## gallium monosulfide, free-standing 2D crystal, in-plane εxx = εyy = +4.5%
PBE results
energy relative to the unstrained structure: 31.12 meV per atom
average in-plane stress σ2D (+ tensile, − compressive): 3.676 N/m

## orthorhombic MoTi₃Si₈ in C222, #21, +1% (001) biaxial strain
PBE results
DOS near EF (about ±0.4 eV): 0.318 states/eV per atom

## PdNiAg2Sn4 in P-3m1
r2SCAN results
calculated bandgap energy: 0.00 eV

## tetragonal Fe₂NaF₆ in P4₂/mnm, #136
PBE+U results
formation energy per atom: -2.70 eV atom⁻¹

## orthorhombic Ta₃NbGe₄ in Pmmm, #47
PBE results
volume per atom: 17.0 A^3/atom

## anatase titanium(IV) oxide, biaxially strained by +3% in the (001) plane, cell otherwise fixed
PBEsol results
remark: without LO-TO splitting
top zone-centre optical mode: 544 cm^-1
measured: unstrained TiO2 (anatase, I41/amd): highest zone-centre phonon = 639 cm⁻¹ (powder, Raman)

## monoclinic Zn₄MgO₅ in Cm, #8, -2.4% (100) biaxial strain
rigid-ion Morse (force field) results
volume per atom: 11.5 A^3/atom

## PtCoSi2 in P4/mmm
optB88-vdW results
DOS near EF (about ±0.2 eV): 0.598 states/eV per atom
mean carrier speed at the Fermi energy: 5.230 10⁵ m/s

## rhombohedral ZnMgSi₂O₆ in R3, #146, -3.6% uniaxial deformation along [112̄0]
PBE results
calculated bandgap energy: 4.73 eV

## δ-tungsten monocarbide, +1% (0001) biaxial strain
PET-OMat-S (machine-learned potential) results
wavenumber of the lowest-lying optical phonon at the Brillouin zone centre (negative if imaginary): 553.2 cm^-1

## orthorhombic CoSrOSe in Cmcm, #63
PBEsol results
DOS near EF (about ±0.2 eV): 0.650 states/eV per atom
spin polarisation near the Fermi level: -38.54 %
largest atomic spin magnetic moment: 2.044 μB

## Ti4MoAl3 in Cm, -1% biaxial strain in the (100) plane
PBEsol results
DOS near EF (about ±0.2 eV): 0.789 states/eV per atom
energy relative to the unstrained structure: 2.483 meV per atom
mean biaxial stress (tension positive): -2.156 GPa